Calculated properties

orthoferrite SmFeO3 (Pnma)
functional: PBE
unit-cell edge length a: 5.699 Å
unit-cell parameter b: 7.724 Å
lattice parameter c: 5.389 Å
observed: a = 5.591, b = 7.711, c = 5.402 Å (295 K, powder XRD, on the paper's own axes)

Cs2AgBiCl6 double perovskite (Fm-3m)
functional: rev-vdW-DF2
unit-cell edge length a: 10.771 Å
observed: a = 10.793 Å (293 K, diffraction)

calcium titanium silicate (CaTiSiO₅) (C2/c)
functional: SCAN
unit-cell edge length a: 6.556 Å
unit-cell parameter b: 8.679 Å
lattice parameter c: 7.019 Å
crystallographic angle β: 113.79 degrees

Ga4SnS7 (Pc)
functional: PBE0
unit-cell edge length a: 7.329 Å
unit-cell parameter b: 6.445 Å
lattice parameter c: 12.558 Å
crystallographic angle β: 106.08 degrees
observed: a = 7.269, b = 6.361, c = 12.408 Å (293 K, X-ray diffraction, on the paper's own axes)

layered perovskite lanthanum dititanate (P2₁)
functional: BLYP
unit-cell edge length a: 7.809 Å
unit-cell parameter b: 5.749 Å
lattice parameter c: 13.500 Å
crystallographic angle β: 98.30 degrees
observed: a = 7.809, b = 5.546, c = 13.014 Å (powder diffraction, on the paper's own axes)

zinc cobaltite (ZnCo₂O₄) (Fd3̄m)
functional: BEEF-vdW
unit-cell edge length a: 8.200 Å
observed: a = 8.047 Å (spinel)

orthorhombic barium bromide
functional: r2SCANh
unit-cell edge length a: 8.328 Å
unit-cell parameter b: 4.992 Å
lattice parameter c: 9.979 Å
observed: a = 8.276, b = 4.956, c = 9.919 Å (diffraction, on the paper's own axes)

ZnCr2O4 (Fd-3m)
functional: BEEF-vdW
unit-cell edge length a: 8.431 Å
observed: a = 8.33 Å (H1_1 (spinel type), diffraction)